First-principles data

At the DFT (PBE) level, an atomically thin sheet of Sb6STe8 (+2.4% biaxial strain in its plane) shows a calculated band gap of 0.42 eV.
At the revTPSS level, V3Ti2Ge3 in #193 shows a calculated band gap of 0.00 eV.
According to DFT (PBE), Mo2CoNiSi2 in #166 has a calculated band gap of 0.00 eV.
According to DFT (PBE), AgCrSSe in R3m (at 3 GPa) has a calculated band gap of 0.55 eV.
In the lab, BaCd2P2 (P-3m1) shows a band gap of 1.46 eV (powder, photoluminescence). At the GLLB-SC level, BaCd2P2 in P-3m1 shows a calculated band gap of 1.36 eV.
According to PW91, TiNiSi4 in #22 (at 10 GPa) has a calculated band gap of 0.00 eV.
According to DFT-LDA, ordered Sn0.4Ge0.6S0.4Te0.6 in #8 (-0.8% uniaxial strain along [010]) has a calculated band gap of 0.33 eV.
At the DFT (PBEsol) level, BaB2ZrO6 in #148 shows a calculated band gap of 4.32 eV.
At the hybrid DFT (HSE06) level, LaYAl2O6 in #44 shows a calculated band gap of 5.72 eV.
At the DFT (r2SCAN) level, InGa3As2Sb2 in Cmm2 (-1% biaxial strain in the (001) plane) shows a calculated band gap of 0.00 eV.
At the DFT (r2SCAN) level, MnFeCoPd in #99 shows a calculated band gap of 0.00 eV.
According to DFT (PBEsol), AgSb2Au in #65 (at 3 GPa) has a calculated band gap of 0.00 eV.
According to HSE06@PBE, In2GaP3 in Imm2 has a calculated band gap of 1.63 eV.
Experiment gives Ba2CaWO6 (I4/m) a band gap of 3.6 eV (powder, diffuse reflectance). According to WC, Ba2CaWO6 in #87 has a calculated band gap of 2.91 eV.
According to DFT-LDA, InTlNSb in #156 has a calculated band gap of 0.00 eV.
Measurements on RuS2 (Pa-3) find a band gap of 1.3 eV (single crystal, optical). According to PBE+D3(BJ), RuS2 in P63/mmc has a calculated band gap of 0.00 eV.
At the DFT (PBEsol) level, a sheet of WMoO6 (+1.5% biaxial strain in its plane) shows a calculated band gap of 1.41 eV.
In experiments on unstrained BaTiO3 (P4mm), the band gap is 3.4 eV (bulk). According to hybrid DFT (HSE06), rhombohedral BaTiO3 (+0.8% biaxial strain in the (10-10) plane) has a calculated band gap of 4.05 eV.
At the hybrid DFT (HSE06) level, GaFe3O6 in #146 (on the lattice of InFe3O6) shows a calculated band gap of 3.29 eV.
Measurements on AlPO4 (phase not stated) find an optical gap of 8.1 eV. At the DFT (PBEsol) level, α-AlPO4 shows a calculated band gap of 5.60 eV.
According to DFT (PBE), calcite CaCO3 has a calculated band gap of 5.06 eV.
According to rev-vdW-DF2, SnMoTe4 in #10 has a calculated band gap of 0.00 eV.
In the lab, Ni (Fm-3m) shows a band gap of 0 eV (a metal, no gap). At the revPBE level, Ni in Fm-3m shows a calculated band gap of 0.00 eV.
At the HSE03 level, ScInBi2O6 in #146 shows a calculated band gap of 3.89 eV.